{"formula": "ScGa2", "sg": "P6/mmm, #191", "xc": "r²SCAN", "electronic density of states near the Fermi level (within about 0.2 eV) [states/eV per atom]": 0.360, "avg. Fermi velocity vF [10⁵ m/s]": 6.175}
{"formula": "LaLi3Al2", "sg": "P6/mmm", "case": "+1% uniaxial strain along [11-20], other dimensions held", "xc": "SOGGA", "remark": "doubtful: the cells may differ in a second way, such as a distortion that only some of them made, so their differences needn't come from the stated change", "electronic density of states near the Fermi level (within about 0.2 eV) [states/eV per atom]": 0.716}
{"formula": "ZrSnS2Se2", "sg": "Cm, #8", "xc": "PBEsol", "ΔHf [eV per atom]": -0.87}
{"formula": "In2SeS", "sg": "R3m, #160", "xc": "r2SCAN+rVV10", "mh* (harmonic average over directions) [m0]": 0.271}
{"formula": "CdZn2Te3", "sg": "P3m1, #156", "xc": "PBEsol", "bulk elastic modulus [GPa]": 46}
{"formula": "CBr3F", "sg": "Pnma, #62", "case": "at 6 GPa", "xc": "HSE06+D3", "computed direct band gap [eV]": 4.705}
{"formula": "SrPdF5", "sg": "Immm, #71", "case": "on the lattice of CaPdF5", "xc": "PBEsol+DMFT", "largest lasting magnetic moment of any d shell in the paramagnetic regime [μB]": 0.721, "max. instantaneous d moment [μB]": 1.147, "quasi-particle mass in units of the bare band mass": 5.742}
{"formula": "Pb4ZnTe5", "sg": "C2/m", "xc": "HSE06", "computed bandgap [eV]": 0.34}
{"formula": "Cs2Sc2Bi2S", "sg": "I4/mmm, #139", "xc": "PET-MAD-S 1.6 (machine-learned potential)", "remark": "without LO-TO splitting", "highest optical phonon frequency at Γ [1/cm]": 347}
{"formula": "NbTi4N5", "sg": "I4/mmm, #139", "xc": "SevenNet-0 (machine-learned potential)", "remark": "without LO-TO splitting", "highest optical phonon frequency at Γ [1/cm]": 549}
{"formula": "GaAlBAs2P", "sg": "P21, #4", "xc": "TM", "remark": "doubtful: it includes the strain energy of another functional's geometry", "energy relative to the C2 ordering [meV per atom]": -0.502}
{"formula": "TiRhCu2Ni2", "sg": "Imm2, #44", "xc": "HSE06", "mean atomic volume [Å³/atom]": 12.2}
{"formula": "V3Pt5", "sg": "P4/mmm, #123", "xc": "PBEsol", "softest optical mode frequency at q = 0 (negative if unstable) [1/cm]": 47.51}
{"formula": "PbZrO3", "sg": "R-3c, #167", "xc": "TASK", "electron band mass [m0]": 0.45}
{"formula": "GaCdBi2", "sg": "Fm-3m, #225", "xc": "AM05", "mean atomic volume [Å³/atom]": 25.7}
{"formula": "Na3BrI2", "sg": "P1, #1", "case": "Cm order with 56% unlike pairs", "xc": "PET-OMat-S (machine-learned potential)", "mean atomic volume [Å³/atom]": 42.5}
{"formula": "ilmenite-type LiNbO3", "case": "+2.25% uniaxial strain along [1-100], other dimensions held", "xc": "vdW-DF-cx", "computed direct band gap [eV]": 3.913, "observed": "unstrained LiNbO3 (R3c): smallest direct gap 4.12 eV (optical absorption)"}
{"formula": "Fe2PtMnNi4", "sg": "P4/mmm, #123", "xc": "PBEsol", "computed bandgap [eV]": 0.00}
{"formula": "Zr3Nb3Ir2", "sg": "Pmm2, #25", "xc": "HISS", "electronic density of states near the Fermi level (within about 0.2 eV) [states/eV per atom]": 0.622}
{"formula": "CrOs3", "sg": "Pmmn, #59", "xc": "MACE-MPA-0 (machine-learned potential)", "softest optical mode frequency at q = 0 (negative if unstable) [1/cm]": 109.5}
{"formula": "Ru4IrCoSi2", "sg": "P-4m2, #115", "case": "on the lattice of Fe4IrCoSi2", "xc": "PBEsol+DMFT", "largest lasting magnetic moment of any d shell in the paramagnetic regime [μB]": 0.821, "max. instantaneous d moment [μB]": 1.548, "quasi-particle mass in units of the bare band mass": 1.744}
{"formula": "V2WRe2", "sg": "R-3m, #166", "xc": "HSE06", "computed bandgap [eV]": 0.00}
{"formula": "BaCaAsBr", "sg": "R-3m, #166", "xc": "LAK", "mean atomic volume [Å³/atom]": 35.8}
{"formula": "Cd4Zn4Se7Te", "sg": "Pmm2, #25", "xc": "PBEsol+D3", "remark": "doubtful: it includes the strain energy of another functional's geometry", "ΔHf [eV per atom]": -0.47}
{"formula": "Ru2B3", "sg": "P63/mmc, #194", "xc": "r²SCAN", "electronic density of states near the Fermi level (within about 0.2 eV) [states/eV per atom]": 0.190}
{"formula": "Nb2MoO8", "sg": "Cmm2, #35", "case": "on the lattice of V2MoO8", "xc": "PBEsol", "threshold energy for strong absorption (10 per micrometer) [eV]": 2.794, "R at 589 nm [%]": 21.85, "real part of the complex refractive index at 589 nm": 2.755, "extinction coefficient at 589 nm": 0.021, "real part of the complex refractive index at 193 nm": 1.513, "extinction coefficient at 193 nm": 1.615}
{"formula": "U2Co3Si", "sg": "P63/mmc, #194", "case": "+2.4% biaxial strain in the (0001) plane", "xc": "PBEsol", "electronic density of states near the Fermi level (within about 0.4 eV) [states/eV per atom]": 1.626, "spin polarization near EF [%]": 9.53, "largest on-site spin moment [μB]": 0.371, "ΔE vs. the undeformed cell [meV per atom]": 15.44, "average of the two in-plane principal stresses (tension taken as positive) [GPa]": 7.435}
{"formula": "V4Pd5Pt3", "sg": "C2, #5", "case": "+4.5% biaxial strain in the (001) plane", "xc": "PBEsol", "mean atomic volume [Å³/atom]": 14.6}
{"formula": "MnSe", "sg": "P63/mmc, #194", "case": "spins parallel", "xc": "HSE06", "total magnetic moment per atom [μB/atom]": 2.47}
{"formula": "KNaTlPO4", "sg": "I-4, #82", "xc": "MACE-MPA-0 (machine-learned potential)", "ΔHf [eV per atom]": -2.07}
{"formula": "Mo2Ru", "sg": "P-3m1, #164", "xc": "RPA@PBEsol", "remark": "doubtful: it includes the strain energy of another functional's geometry", "ΔHf [eV per atom]": 0.15}
{"formula": "In4Al3NP6", "sg": "R3m", "xc": "PET-OMat-S (machine-learned potential)", "softest optical mode frequency at q = 0 (negative if unstable) [1/cm]": 33.71}